Calculated properties

C4H8N2O2Se (P-1) (-1.5% uniaxial strain along [010]) was studied in HSE06+D3, where its calculated minimum vertical band gap equals 3.499 eV, its harmonic average of the effective mass of holes over crystal directions equals 3.786 m0 and its σ_uniaxial (tensile > 0) equals -0.107 GPa.
Within DFT-HSE06, hexagonal K4Na2SbBi (P-6m2) is found to have a calculated minimum vertical band gap of 0.597 eV.
Within DFT-HSE06, monoclinic InAl2BN4 (P2/m) is found to have a calculated minimum vertical band gap of 2.605 eV.
GeBr3 (R-3) was studied in HSE06+D3, where its calculated minimum vertical band gap equals 3.930 eV.
Within M06-HF, B6PAs3Sb2 (P3m1) is found to have a calculated minimum vertical band gap of 5.982 eV.
monoclinic K3BBi2 (C2/c) was studied in DFT-HSE06, where its calculated minimum vertical band gap equals 1.645 eV and its harmonic average of the effective mass of holes over crystal directions equals 0.543 m0.
HfMnO4 (P21/c) was studied in DFT-PBEsol, where its calculated minimum vertical band gap equals 0.967 eV.
HgSnF6 (R-3) was studied in DFT-PBEsol, where its calculated minimum vertical band gap equals 2.553 eV.
inverse perovskite Sr3GeO (Pnma) (+2.4% uniaxial strain parallel to [010]) was studied in GW (G₀W₀@r²SCAN) (remark: doubtful: the k-mesh, or the interpolation on it, may be too coarse), where its calculated minimum vertical band gap equals 0.810 eV.
tetragonal MgSc2GeN4 (I-42m) (-1.5% uniaxial strain parallel to [100]) was studied in DD-PBE0, where its calculated minimum vertical band gap equals 4.404 eV.
trigonal HgZnTe2 (P3m1) was studied in EV93, where its calculated minimum vertical band gap equals 0.355 eV.
orthorhombic CdSnO3 (Pnma) was studied in DSH, where its calculated minimum vertical band gap equals 3.200 eV. Experimentally, it has an optical gap of 3.0 eV (at an unstated temperature).
rhombohedral CsNaO8BrCl (R3m) was studied in DFT-HSE06, where its calculated minimum vertical band gap equals 5.703 eV and its median energy of optical excitations equals 13.66 eV.
triclinic C6H2B2Cl2Se4 (P-1) was studied in HSE06+D3(BJ), where its calculated minimum vertical band gap equals 3.922 eV.
monoclinic Y2C3N6 (C2/m) ((001)-plane biaxial strain: -1.2%) was studied in DFT-HSE06, where its calculated minimum vertical band gap equals 3.765 eV.
trigonal Ge2MgS2Te (P-3m1) was studied in DFT-HSE06, where its calculated minimum vertical band gap equals 1.619 eV.
KAu2P (I-42d) was studied in B3LYP, where its calculated minimum vertical band gap equals 1.906 eV.
Within DFT-HSE06, triclinic Mg4CdHgS6 (P1) (same cell size and shape as Mg4CdHgSe6) is found to have a calculated minimum vertical band gap of 2.626 eV.
Within DFT (LDA), C2BiO3 (C2/m) is found to have a calculated minimum vertical band gap of 2.265 eV.
rhombohedral NaYSSe (R3m) was studied in DFT-HSE06, where its calculated minimum vertical band gap equals 3.835 eV and its median energy of optical excitations equals 7.004 eV.
orthorhombic InAl5PAs5 (Pmm2) was studied in DFT-r2SCAN, where its calculated minimum vertical band gap equals 1.716 eV.
Within MVS, rhombohedral KRhSe2 (R-3m) (-1% uniaxial strain parallel to [0001]) is found to have a calculated minimum vertical band gap of 1.286 eV.
Within DFT-HSE06, orthorhombic BeSiN2 (Pna21) ((001)-plane biaxial strain: -0.75%) is found to have a calculated minimum vertical band gap of 6.666 eV, a harmonic average of the effective mass of holes over crystal directions of 0.781 m0, a strain-induced change in total energy of 1.909 meV per atom and a mean in-plane normal stress in the tension-positive convention of -4.769 GPa.
monoclinic C6H9N3S2 (P21) ((001)-plane biaxial strain: +1.2%) was studied in HSE06+D3(BJ), where its calculated minimum vertical band gap equals 2.910 eV and its harmonic average of the effective mass of holes over crystal directions equals 3.103 m0.